{"formula": "beta-GaSe", "sg": "P63/mmc", "case": "sheet, 1 layer", "xc": "r2SCAN+D3(BJ)", "calculated Eg (direct) [eV]": 2.647, "measured": "bulk GaSe (P63/mmc): smallest direct gap = 1.97 eV (powder, diffuse reflectance)"}
{"formula": "InP", "case": "(110) film, about 8 Å thick", "xc": "DFT-LDA", "calculated Eg (direct) [eV]": 1.099}
{"formula": "ScAlN2", "sg": "P3m1", "case": "(11-20) surface, 6.7 Å film", "xc": "WC", "calculated Eg (direct) [eV]": 2.442}
{"formula": "thortveitite-type O₇Sc₂Si₂", "xc": "HSE06 hybrid DFT", "calculated Eg (direct) [eV]": 6.648}
{"formula": "ordered Sn₀.₅Si₀.₅", "sg": "Pmma, #51", "case": "(100) slab, 10.5 Å film, hydrogen-capped", "xc": "DFT (PBE)", "calculated Eg (direct) [eV]": 1.034}
{"formula": "HgPbTe₂", "sg": "R3m, #160", "case": "atomically thin sheet, 1 layer", "xc": "PW91", "calculated Eg (direct) [eV]": 0.587}
{"formula": "CsAsF6", "sg": "R-3", "case": "(11-20) surface, 11.1 Å film", "xc": "DFT (PBEsol)", "calculated Eg (direct) [eV]": 4.733}
{"formula": "AsGeMgP", "sg": "R3m, #160", "case": "(112̄0) slab, 8.0 Å film", "xc": "PBE+D3", "calculated Eg (direct) [eV]": 0.452}
{"formula": "YCl3", "sg": "C2/m", "case": "sheet, 1 layer", "xc": "HSE06@PBE", "calculated Eg (direct) [eV]": 6.603}
{"formula": "Ge₂LiN₃", "sg": "Cmc2₁, #36", "case": "(110) slab, 14.3 Å film", "xc": "DFT (PBEsol)", "calculated Eg (direct) [eV]": 2.572, "measured": "bulk Ge2LiN3 (Cmc21): band gap = 3.9 eV (powder, diffuse reflectance)"}
{"formula": "B₂NP", "sg": "R3m, #160", "case": "(112̄0) slab, 10.1 Å film", "xc": "rSCAN", "calculated Eg (direct) [eV]": 1.028}
{"formula": "NaBiS2", "sg": "R-3m", "case": "(11-20) surface, 12.2 Å film", "xc": "PBE+D3(BJ)", "calculated Eg (direct) [eV]": 1.752, "measured": "NaBiS2 (alloy, Fm-3m): band gap = 1.4 eV (nanostructure, optical absorption)"}
{"formula": "SnGe2N4", "sg": "P21/m", "case": "(010) surface, 8.1 Å film", "xc": "DFT (PBEsol)", "calculated Eg (direct) [eV]": 0.164}
{"formula": "BN", "sg": "P6̄m2, #187", "case": "atomically thin sheet, 1 layer", "xc": "WC", "calculated Eg (direct) [eV]": 4.648, "measured": "BN (hexagonal (layered), P63/mmc): smallest direct gap = 6.42 eV (film, 300 K, photocurrent excitation spectroscopy)"}
{"formula": "BiGe₂Sb₃Te₈", "sg": "Pm, #6", "case": "atomically thin sheet, 1 layer", "xc": "HSE06@PBE", "calculated Eg (direct) [eV]": 0.904}
{"formula": "AlGaNP", "sg": "P3m1, #156", "case": "(112̄0) slab, 5.2 Å film", "xc": "WC", "calculated Eg (direct) [eV]": 1.627}
{"formula": "Ge", "case": "(001) slab, 5.8 Å film, hydrogen-capped", "xc": "DFT (PBE)", "calculated Eg (direct) [eV]": 1.688}
{"formula": "ordered Hf₀.₅Zr₀.₅O₂", "sg": "P4̄2₁m, #113", "case": "(001) slab, 19.3 Å film", "xc": "DFT (PBEsol)", "calculated Eg (direct) [eV]": 3.572}
{"formula": "Hg2ZnTe3", "sg": "Imm2", "case": "(010) surface, 13.8 Å film", "xc": "HSEsol", "calculated Eg (direct) [eV]": 1.217}
{"formula": "ordered W₀.₅Mo₀.₅STe", "sg": "Cm, #8", "xc": "HSE06@PBE", "calculated Eg (direct) [eV]": 1.500}
{"formula": "TiSiC2", "sg": "P3m1", "case": "(11-20) surface, 9.7 Å film", "xc": "RPBE", "calculated Eg (direct) [eV]": 0.968}
{"formula": "GaTe", "sg": "R3m", "case": "sheet, 1 layer", "xc": "PBE+D3(BJ)", "calculated Eg (direct) [eV]": 1.925, "measured": "GaTe (P63/mmc): smallest direct gap = 1.45 eV (film, optical transmission)"}
{"formula": "PbSb₂Te₄", "sg": "R3̄m, #166", "xc": "r2SCAN meta-GGA", "calculated Eg (direct) [eV]": 0.352}
{"formula": "GaSb", "xc": "HSE06@PBE", "calculated Eg (direct) [eV]": 0.771, "measured": "band gap = 0.7 eV (cubic, 300 K)"}
{"formula": "Ga₂S₄Zn", "sg": "R3̄m, #166", "xc": "HSEsol", "calculated Eg (direct) [eV]": 2.189}
{"formula": "ordered W₀.₅Mo₀.₅SSe", "sg": "Pm, #6", "xc": "HSE06@PBE", "calculated Eg (direct) [eV]": 1.913, "measured": "W0.5Mo0.5SSe (alloy, P63/mmc): optical gap = 1.74 eV (nanostructure, UV-Vis absorbance)"}
{"formula": "Cd₂Cl₆Hg", "sg": "C2/m, #12", "case": "atomically thin sheet, 1 layer", "xc": "PBEsol+D3(BJ)", "calculated Eg (direct) [eV]": 2.919}
{"formula": "AlB₂N₃", "sg": "I4̄m2, #119", "xc": "DFT (PBE)", "calculated Eg (direct) [eV]": 3.579}
{"formula": "ordered Ge₀.₅Sn₀.₅O₂", "sg": "P2₁/c, #14", "case": "(001) slab, 5.1 Å film", "xc": "HSE06@PBE", "calculated Eg (direct) [eV]": 2.646}
{"formula": "Cs₂F₆Sn", "sg": "P3̄m1, #164", "case": "(112̄0) slab, 9.4 Å film", "xc": "HSE06@PBE", "calculated Eg (direct) [eV]": 7.553}
{"formula": "AlGaInN₃", "sg": "P2₁, #4", "case": "(001) slab, 4.9 Å film", "xc": "PBE+D3", "calculated Eg (direct) [eV]": 1.385}
{"formula": "O₃Sc₂", "sg": "R3̄c, #167", "case": "(0001) slab, 9.4 Å film", "xc": "DFT (PBE)", "calculated Eg (direct) [eV]": 4.240, "measured": "bulk O3Sc2 (cubic, Ia-3): band gap = 6.0 eV"}